Calculated properties

DFT-HSE06 gives AuAg₂Se₂ in C2/m, no. 12 a density of states within about 0.2 eV of the Fermi level of 0.129 states/eV per atom.

DD-RSH-CAM gives Cs₂NaGaBr₆ in Fm-3m, no. 225 a theoretical band gap of 4.05 eV.

TASK gives Ag2HgGeS2Te2 in Aem2 an electron effective mass of 0.12 m_e.

rVV10 gives C23H6F10O2S2 in P-1 (at 2 GPa) a theoretical smallest direct gap of 1.099 eV.

SevenNet-0 (machine-learned potential) gives IrPd₈ in I4/mmm, no. 139 (remark: without LO-TO splitting) a highest zone-center phonon of 163 cm-1.

r2SCAN+rVV10 gives 15R-ZnS in R3m (+2.25% shear strain between [1-100] and [11-20]) a theoretical smallest direct gap of 2.669 eV. Measurements on unstrained ZnS (β, F-43m) find a band gap of 3.6 eV (0 K).

DFT-r2SCAN gives Ce₃Ni₂B₂N₃ in I4/mmm, no. 139 ((001) biaxial strain, ε = -0.5%) a lattice constant a of 3.546 Å, a lattice constant c of 20.26 Å, a density of 7.840 g/cm³, a mean distance to the nearest neighbour of 2.009 Å, a shortest distance from N to its first shell of neighbours of 1.471 Å and a longest distance from N to its first shell of neighbours of 2.579 Å. Experimentally, unstrained Ce3Ni2B2N3 (I4/mmm) has a = 3.582, c = 20.283 Å (diffraction).

vdW-DF2 gives Sr₂Au₂Bi in Cmmm, no. 65 a density of states within about 0.2 eV of the Fermi level of 0.283 states/eV per atom.

r2SCAN+rVV10 predicts that Fe₂Sb₃ in R-3c, no. 167 ((0001) biaxial strain, ε = -1.5%) has a magnetic moment of 0.82 μB/atom.

HSE12 gives MgMnF₆ in Fm-3m, no. 225 (AFM ↑↓↑↓) a magnetic moment of 0.00 μB/atom.

DFT-PBEsol predicts that Mn₂Co₄Pd in R3m, no. 160 has a volume of 11.0 Å³/atom.

DFT (LDA) gives MoRu₃ in Pmm2, no. 25 a theoretical band gap of 0.00 eV.

CAM-B3LYP predicts that Rb₂NaNF₆ in Fm-3m, no. 225 (using the Cs₂NaNF₆ cell parameters) has a theoretical smallest direct gap of 7.213 eV.

DFT (LDA) predicts that A15 Ti₃Sb (ε_biax = -2.4% in the (001) plane, all other strains zero) has a density of states within about 0.2 eV of the Fermi level of 1.665 states/eV per atom.

DFT-r2SCAN gives IrRu₅ in Cmmm, no. 65 a volume of 13.7 Å³/atom.

rMS-RPBEl predicts that Ta2Mn3Al in P4/mmm (-3.6% biaxial strain in the (110) plane, other dimensions held) has a magnetic moment of 0.26 μB/atom.